Calculated properties

crystal, symmetry, case, measured, method, remark, result
BaSrTi2O6, Amm2, -1.5% uniaxial strain along [001], -, PBE, -, cell parameter a 3.970 angstrom; b-axis length 7.949 angstrom; c-axis length 8.130 angstrom; mass density 5.394 g cm⁻³; ⟨dNN⟩ 2.084 angstrom; shortest Sr–neighbor distance in the first coordination shell 2.713 angstrom
SnSi3C2Ge2, "P3m1, no. 156", -, -, rVV10, -, cell parameter a 3.200 angstrom; c-axis length 15.06 angstrom; mass density 4.627 g cm⁻³; ⟨dNN⟩ 2.165 angstrom
Mg2PdZn, P4/mmm, -, -, PBEsol, -, cell parameter a 3.209 angstrom; c-axis length 6.335 angstrom; mass density 5.611 g cm⁻³; ⟨dNN⟩ 2.744 angstrom; shortest Zn–neighbor distance in the first coordination shell 2.817 angstrom; first-shell Zn bond distance (max.) 3.209 angstrom
SrInP, "P-6m2, no. 187", -, -, PBE, -, cell parameter a 4.686 angstrom; c-axis length 4.341 angstrom; mass density 4.694 g cm⁻³; ⟨dNN⟩ 2.960 angstrom
ilmenite-type MnSnO3, R-3, -1.5% biaxial strain in the (0001) plane, "unstrained MnSnO3 (R-3): a = 5.359, c = 14.505 Å (diffraction)", r²SCAN, -, cell parameter a 5.289 angstrom; c-axis length 14.72 angstrom; mass density 6.192 g cm⁻³; ⟨dNN⟩ 2.050 angstrom; shortest Mn–neighbor distance in the first coordination shell 2.104 angstrom; first-shell Mn bond distance (max.) 2.311 angstrom
KLiBi2O6, "R32, no. 155", -, -, PBEsol, -, cell parameter a 5.745 angstrom; c-axis length 14.27 angstrom; mass density 6.841 g cm⁻³; ⟨dNN⟩ 2.154 angstrom; shortest K–neighbor distance in the first coordination shell 2.477 angstrom; first-shell K bond distance (max.) 2.477 angstrom
PtCu4, "R-3m, no. 166", -, -, r²SCAN, -, cell parameter a 2.636 angstrom; c-axis length 31.25 angstrom; mass density 11.91 g cm⁻³; ⟨dNN⟩ 2.535 angstrom; shortest Cu–neighbor distance in the first coordination shell 2.509 angstrom; first-shell Cu bond distance (max.) 2.678 angstrom
Ga2NAs, "P3m1, no. 156", -, -, PBE, -, cell parameter a 3.627 angstrom; c-axis length 6.097 angstrom; mass density 5.460 g cm⁻³; ⟨dNN⟩ 2.118 angstrom
Ge3Si3N8, Imm2, -, -, LDA, -, cell parameter a 5.594 angstrom; b-axis length 5.618 angstrom; c-axis length 7.933 angstrom; mass density 5.517 g cm⁻³; ⟨dNN⟩ 1.842 angstrom; shortest Ge–neighbor distance in the first coordination shell 1.840 angstrom
CdPbO2, P4mm, at 6 GPa, -, rev-vdW-DF2, -, cell parameter a 4.212 angstrom; c-axis length 3.494 angstrom; mass density 9.420 g cm⁻³; ⟨dNN⟩ 2.256 angstrom; shortest Cd–neighbor distance in the first coordination shell 2.209 angstrom; first-shell Cd bond distance (max.) 2.209 angstrom
Mo4SSe4Te3, "P3m1, no. 156", (0001)-plane biaxial strain: +3%, -, PBE+D3(BJ), -, cell parameter a 3.442 angstrom; c-axis length 25.70 angstrom; mass density 7.021 g cm⁻³; ⟨dNN⟩ 2.579 angstrom; shortest S–neighbor distance in the first coordination shell 2.452 angstrom; first-shell S bond distance (max.) 2.452 angstrom
Ag2AuSn, "P3m1, no. 156", (0001)-plane biaxial strain: +1.5%, -, PBEsol, -, cell parameter a 3.075 angstrom; c-axis length 9.295 angstrom; mass density 11.60 g cm⁻³; ⟨dNN⟩ 2.867 angstrom; shortest Ag–neighbor distance in the first coordination shell 2.825 angstrom; (0001) out-of-plane strain -1.845 %
Na2Mn2AsSb, P4mm, -, -, PBEsol, not the ground state, cell parameter a 3.919 angstrom; c-axis length 7.583 angstrom; mass density 5.027 g cm⁻³; ⟨dNN⟩ 2.641 angstrom
1T-tantalum(IV) selenide, -, (0001)-plane biaxial strain: -4.5%, "unstrained TaSe2 (1T, P-3m1): density 8.569 g/cm³; unstrained TaSe2 (P-3m1): a = 3.47, c = 6.256 Å (3 K, neutron powder diffraction)", PBE+D3(BJ), -, cell parameter a 3.284 angstrom; c-axis length 6.302 angstrom; mass density 9.563 g cm⁻³; ⟨dNN⟩ 2.573 angstrom; shortest Ta–neighbor distance in the first coordination shell 2.573 angstrom; first-shell Ta bond distance (max.) 2.573 angstrom
mullite-type Bi2Al4O9, -, (001)-plane biaxial strain: -1%, "Bi2Al4O9 (Pbam): a = 7.712, b = 8.112, c = 5.708 Å (diffraction, on the paper's own axes); unstrained Bi2Al4O9 (Pbam): density 6220 kg/m³, or 6.22 g/cm³", PBEsol, -, cell parameter a 7.615 angstrom; b-axis length 8.070 angstrom; c-axis length 5.740 angstrom; mass density 6.307 g cm⁻³; ⟨dNN⟩ 1.856 angstrom; shortest Al–neighbor distance in the first coordination shell 1.742 angstrom
ordered Hf0.75Zr0.25O2, "Immm, no. 71", -, -, PBE, -, cell parameter a 6.470 angstrom; b-axis length 6.883 angstrom; c-axis length 6.891 angstrom; mass density 8.167 g cm⁻³; ⟨dNN⟩ 2.096 angstrom
YbMg2Sb2, "P-3m1, no. 164", (0001)-plane biaxial strain: -0.75%, "unstrained YbMg2Sb2 (P-3m1): a = 4.65, c = 7.54 Å (diffraction)", PBEsol, -, cell parameter a 4.590 angstrom; c-axis length 7.444 angstrom; mass density 5.688 g cm⁻³; ⟨dNN⟩ 2.896 angstrom; shortest Mg–neighbor distance in the first coordination shell 2.823 angstrom; first-shell Mg bond distance (max.) 2.922 angstrom
YInN2, "C2/m, no. 12", under uniaxial strain of +1% in the [100] direction, -, PBEsol, -, cell parameter a 17.62 angstrom; b-axis length 3.375 angstrom; c-axis length 5.790 angstrom; mass density 7.089 g cm⁻³; ⟨dNN⟩ 2.349 angstrom; shortest Y–neighbor distance in the first coordination shell 2.332 angstrom
InGaAlN3, "P3m1, no. 156", -, -, PBEsol, -, cell parameter a 3.266 angstrom; c-axis length 16.06 angstrom; mass density 5.676 g cm⁻³; ⟨dNN⟩ 1.963 angstrom
ScYAl2O6, "P4/mmm, no. 123", under 20 GPa, -, PBEsol, -, cell parameter a 3.551 angstrom; c-axis length 7.097 angstrom; mass density 5.267 g cm⁻³; ⟨dNN⟩ 1.915 angstrom; Sc-site bond length averaged over the 12 nearest neighbours 2.496 angstrom
HfZrNi2Si4, Pm, +1.5% biaxial strain in the (001) plane, -, LDA, -, cell parameter a 5.199 angstrom; b-axis length 3.873 angstrom; c-axis length 5.501 angstrom; mass density 7.486 g cm⁻³; ⟨dNN⟩ 2.437 angstrom; shortest Ni–neighbor distance in the first coordination shell 2.335 angstrom
GaAlNP, R3m, at 5 GPa, -, PBE, -, cell parameter a 3.487 angstrom; c-axis length 17.36 angstrom; mass density 3.861 g cm⁻³; ⟨dNN⟩ 2.025 angstrom; shortest Ga–neighbor distance in the first coordination shell 2.094 angstrom; first-shell Ga bond distance (max.) 2.320 angstrom
TiAlN2, P-4m2, -, -, PBE, -, cell parameter a 3.194 angstrom; c-axis length 4.518 angstrom; mass density 3.705 g cm⁻³; ⟨dNN⟩ 1.943 angstrom
Zr2CoNiIn, "Cmmm, no. 65", (001)-plane biaxial strain: +1.5%, -, PBEsol, -, cell parameter a 10.22 angstrom; b-axis length 10.31 angstrom; c-axis length 3.189 angstrom; mass density 8.199 g cm⁻³; ⟨dNN⟩ 2.651 angstrom; shortest Zr–neighbor distance in the first coordination shell 2.593 angstrom